Computed values

crystal  symmetry  lab value  theory  result
AlTi4CN2  P63/mmc, No. 194  -  r2SCAN  plasma energy 2.1 eV; root mean square Fermi speed 0.21 ×10⁶ m/s; coupling weighted logarithmic mean phonon energy 39 meV; coupling weighted root mean square phonon energy 48 meV; lambda times mean square phonon energy 1000 meV²; phonon energy below which half of lambda lies 37 meV
LaScNi2Si2  P-3m1  -  r2SCAN  plasma energy 3.8 eV; root mean square Fermi speed 0.49 ×10⁶ m/s; states of both spins at Fermi level 0.41 per eV per atom; electron phonon coupling lambda 0.39; transport electron phonon coupling 0.42; phonon energy below which half of the transport coupling lies 14 meV
PdNi  C2/m, No. 12  -  PBEsol  plasma energy (carriers by spin, majority) 4.5 eV; states at Fermi level (carriers by spin, majority) 0.15 per eV per atom; electron phonon coupling lambda (carriers by spin, majority) 0.063; transport electron phonon coupling (carriers by spin, majority) 0.061; plasma energy (carriers by spin, minority) 3.8 eV; states at Fermi level (carriers by spin, minority) 1.51 per eV per atom
TaGe  P213, No. 198  -  PBEsol + spin-orbit coupling  plasma energy 4.0 eV; root mean square Fermi speed 0.55 ×10⁶ m/s; states of both spins at Fermi level 0.34 per eV per atom; electron phonon coupling lambda 0.32; transport electron phonon coupling 0.32; phonon energy below which half of the transport coupling lies 16 meV
Li8Pb3  R-3m  -  r2SCAN  plasma energy 4.0 eV; root mean square Fermi speed 0.79 ×10⁶ m/s; coupling weighted logarithmic mean phonon energy 12 meV; coupling weighted root mean square phonon energy 23 meV; lambda times mean square phonon energy 160 meV²; phonon energy below which half of lambda lies 7.8 meV
iridium ditelluride (IrTe2)  C2/m, No. 12  IrTe2 (P-3m1): plasma energy 4.84 eV (roughly, in the basal plane, at 300 K, by optical reflectance, on a single crystal)  PBEsol + spin-orbit coupling  plasma energy 2.1 eV; root mean square Fermi speed 0.47 ×10⁶ m/s; states of both spins at Fermi level 0.17 per eV per atom; electron phonon coupling lambda 0.11; transport electron phonon coupling 0.11; phonon energy below which half of the transport coupling lies 14 meV
AuNi2Ge4  R-3m, No. 166  -  PBEsol + spin-orbit coupling  plasma energy (a) 6.3 eV; plasma energy (c) 4.1 eV
AuMg2Sr  Cmcm, No. 63  -  PBEsol + spin-orbit coupling  plasma energy 3.7 eV; root mean square Fermi speed 0.48 ×10⁶ m/s; coupling weighted logarithmic mean phonon energy 12 meV; coupling weighted root mean square phonon energy 16 meV; lambda times mean square phonon energy 79 meV²; phonon energy below which half of lambda lies 13 meV